DFT results

[DFT-PBEsol] strontium triarsenide (C2/m), on the lattice of SrP3: wavenumber of the lowest-lying optical phonon at the Brillouin zone centre (negative if imaginary) = 50.33 cm⁻¹
[PET-MAD-S 1.6 (machine-learned potential)] Cd7S4Te2Se (Imm2): speed of sound (shear waves, polycrystal) = 1.656 km s⁻¹, elastic-constant Debye temperature T_D = 182.2 K
[MS-PBEl] Heusler Co2MnGa (Fm-3m), +1.5% uniaxial strain along [111]: volume = 11.5 A^3/atom
[DFT-PBEsol] Ge3SiC4 (Pm): wavenumber of the lowest-lying optical phonon at the Brillouin zone centre (negative if imaginary) = 110.9 cm⁻¹
[DFT-PBEsol] LuAlWO6 (P312) (remark: without LO-TO splitting): highest Γ-point phonon frequency = 810 cm⁻¹
[DFT (LDA)] CsAcSe2 (P63/mmc), on the lattice of CsAcS2: theoretical electronic band gap = 2.01 eV
[WC] MgCdHg4Te6 (P3m1), +0.5% biaxial strain in the (0001) plane: theoretical electronic band gap = 0.00 eV
[r²SCAN+rVV10] NiMn (R-3m): volume = 12.0 A^3/atom; vs observed: NiMn (P4/mmm): volume 11.89 Å³/atom (diffraction)